We ran MACE-MPA-0 (machine-learned potential) on a neutral missing O atom (3-fold site) in Nb2LiNaO6 in R3, rhombohedral (supercell size: 40 atoms, reference: pure elements) and found that its defect formation enthalpy ΔHf is 4.4 eV.
When a freestanding sheet of PbBr2 in Cmce, orthorhombic (1L nanosheet) is calculated with r2SCAN+rVV10, the electron affinity χ is 4.1 eV.
We ran PBE+D3(BJ) on ZnMgCl4 in P2/m, monoclinic and found that its directionally averaged hole effective mass (harmonic mean) is 1.387 m_0, its arithmetic mean of the Voigt and Reuss shear moduli is 12.39 GPa and its modulus of elasticity (Hill average) is 31.65 GPa.
When a neutral W antisite on the Mo site in MoWB4 in R3m, rhombohedral (supercell size: 24 atoms, reference: pure elements) is calculated with DFT-PBE (remark: doubtful: it includes the strain energy of another functional's geometry), the defect formation enthalpy ΔHf is 0.3 eV.
When the TaNaO3(100) surface in Cmcm, orthorhombic (film thickness 14.4 Å) is calculated with DFT-PBEsol, the valence band maximum below the vacuum level is 7.3 eV.
We ran WC on the Au2Pd(001) surface in I4/mmm, tetragonal (film thickness 6.0 Å) (remark: doubtful: the k-mesh, or the interpolation on it, may be too coarse) and found that its DOS within ~0.2 eV of EF is 0.422 states/eV per atom.
When GaIn2AlAsP3 in Cm, monoclinic is calculated with hybrid DFT (HSE06), the calculated energy gap is 1.8 eV.
When bcc Au is calculated with DFT-PBE, the DOS within ~0.4 eV of EF is 0.289 states/eV per atom, the direction-averaged Drude plasma frequency is 8.995 eV and the directionally averaged resistivity–mean free path product is 8.460 10⁻¹⁶ Ω m². Experimentally, Au (Fm-3m) has a plasma energy of 9 eV (approximate, Drude plasma energy).
We ran HSE06@PBE on a thin (10-10)-oriented layer of GaAs (around 10 Å in thickness) and found that its calculated energy gap is 1.7 eV.
We ran DFT-PBE on the (010) surface of Ge2N2O in Cc (8.1 Å film) and found that its electron affinity χ is 4.9 eV.
When beta-Co is calculated with MEAM (force field), the mean atomic volume is 11 Å³/atom. In experiments on it, the volume is 11.13 Å³/atom (diffraction).
When TiNbO4 in P-421m is calculated with MACE-MPA-0 (machine-learned potential), the frequency of the lowest Γ-point optical mode (negative values denote imaginary frequencies) is 89.46 cm-1.
When InAl3C2O2 in P3m1, trigonal is calculated with DFT-PBE (remark: doubtful: it includes the strain energy of another functional's geometry), the E_f is -0.8 eV per atom.
When Pt2GeSi in Pmn21, orthorhombic is calculated with DFT-PBEsol, the mean atomic volume is 16 Å³/atom.
When a freestanding sheet of ZrHfSe4 in P21/m, monoclinic (2-layer stack) is calculated with MS2, the electron affinity χ is 5.2 eV.
When neutral H at an interstitial site in Nb2CAs MAX phase (periodic cell with 32 atoms) is calculated with DFT (r2SCAN), the DOS within ~0.4 eV of EF is 0.334 states/eV per atom.
We ran vdW-DF on the (11-20) surface of AlCu in R-3m (4.2 Å film) and found that its DOS within ~0.2 eV of EF is 0.599 states/eV per atom.
We ran hybrid DFT (HSE06) on NbCrO4 in I-4m2, tetragonal and found that its maximum spin magnetic moment on a single atom is 2.875 μB.
We ran MACE-MPA-0 (machine-learned potential) on the fluorite-type PbF2(111) surface (film thickness 13.6 Å) and found that its surface energy per unit area is 0.2 J/m².
We ran DFT-PBE on the (100) surface of ZrGe in Pnma (3.5 Å film) and found that its DOS within ~0.2 eV of EF is 0.879 states/eV per atom.
When the In2Te5(100) surface in I4/m, tetragonal (film thickness 12.0 Å) is calculated with TPSS, the valence band maximum below the vacuum level is 5.4 eV.
When the (010) surface of Na6ZnSn2 in C2/m (8.2 Å film) is calculated with PET-OMat-S (machine-learned potential), the surface energy per unit area is 0.3 J/m².
When a Sn dopant on a Mg site (site 2 of 7) in GaMg14Ba in Amm2, orthorhombic (7.14% Sn-doped) is calculated with DFT (LDA), the DOS within ~0.4 eV of EF is 0.469 states/eV per atom.
When TiHfPbSrO6 in I-4, tetragonal is calculated with DFT-PBE, the calculated density is 7.775 g/cm^3, the mean NN distance is 2.130 Å, the unit cell dimension a is 5.690 Å, the unit cell dimension c is 8.142 Å, the mean interatomic distance between strontium and its 12 nearest neighbouring atoms is 2.862 Å and the mean interatomic distance between lead and its 12 nearest neighbouring atoms is 2.863 Å.
We ran HSE06@PBE on the InBAsP(100) surface in Pmn21, orthorhombic (film thickness 3.7 Å) and found that its valence band maximum below the vacuum level is 5.8 eV.
When a (10-10) film of Fe2Ni (about 10 Å thick ({211} on the underlying cubic axes)) is calculated with DFT-PBE, the DOS within ~0.2 eV of EF is 1.163 states/eV per atom, the spin polarisation in the vicinity of the Fermi level is -23.69 % and the maximum spin magnetic moment on a single atom is 2.662 μB.
When the (100) surface of tetragonal SrHfO3 in I4/mcm (5.7 Å film) is calculated with HSE06@PBE, the electron affinity χ is 1.4 eV.
We ran PET-OMAD-S (machine-learned potential) on Nb3N5 in Cmcm, orthorhombic and found that its mean atomic volume is 13 Å³/atom.
We ran PET-OMat-S (machine-learned potential) on Al2In2P3As in Pmm2, orthorhombic and found that its incompressibility is 67 GPa.
We ran PBE+D3(BJ) on a freestanding sheet of tetradymite-type Sb2SeTe2 in R-3m, rhombohedral (3-layer stack) and found that its electron affinity χ is 4.4 eV.
When the cubic CdSe(110) surface in F-43m, cubic (film thickness 6.5 Å) is calculated with PBE+D3(BJ) (remark: doubtful: it includes the strain energy of another functional's geometry), the surface energy per unit area is 0.5 J/m².
We ran DFT-PBEsol on the CoNaF4(010) surface in Cmmm, orthorhombic (film thickness 3.6 Å) and found that its electron affinity χ is 6.6 eV.